Computed values

| Crystal | Symmetry | Case | Theory | Mean atomic volume [Å³/atom] | expt. |
|---|---|---|---|---|---|
| Ge2 Hf1 Ni1 | Pmn21 | - | PET-OMAD-S (machine-learned potential) | 15.6 | - |
| PbRuO3 | P21/m | - | DFT (PBEsol) | 13.1 | - |
| C5 S1 Ti6 | C2/m | under an applied pressure of 9 GPa | r2SCAN meta-GGA | 10.6 | - |
| Al1 Co1 Cu2 Pt2 | Fmm2 | under an applied pressure of 12 GPa | PET-OMat-S (machine-learned potential) | 13.0 | - |
| La1 Li2 S4 Y1 | I-4m2 | - | HSE06 hybrid DFT | 22.2 | - |
| Sr2Au10AlGa | P-4m2 | -1% uniaxial strain along [001] | DFT (PBEsol) | 19.1 | - |
| MgLa3O | Pm-3m | +2% uniaxial strain along [001] | r2SCAN meta-GGA | 27.2 | - |
| ordered Sn0.5Ge0.5P | I-42d | - | PET-MAD-S 1.6 (machine-learned potential) | 22.5 | - |
| Ag2 Au1 Sn4 | C2/m | under biaxial strain of -1.5% in the (001) plane | r2SCAN meta-GGA | 23.1 | - |
| Co1 Hf2 Zr1 | Cmc21 | - | PET-MAD-S 1.6 (machine-learned potential) | 19.4 | - |
| Co1 In1 V2 | Immm | - | PET-OMat-S (machine-learned potential) | 14.3 | - |
| germanium(II) fluoride (GeF2) | P4/nmm | - | PET-OMAD-S (machine-learned potential) | 12.3 | GeF2 (P212121): volume 16.73 Å³/atom (diffraction) |
| N2 O5 Zr4 | I4cm | under biaxial strain of +1% in the (110) plane | r2SCAN+rVV10 | 12.0 | - |
| Au1 Cd1 La2 Si2 | P-6m2 | - | r2SCAN meta-GGA | 24.3 | - |
| Sn4HgSe5 | I4/mmm | - | GAM | 30.3 | - |
| H16 O4 P2 Sn6 | P-1 | under biaxial strain of +1.5% in the (100) plane | r2SCAN+D3(BJ) | 15.4 | - |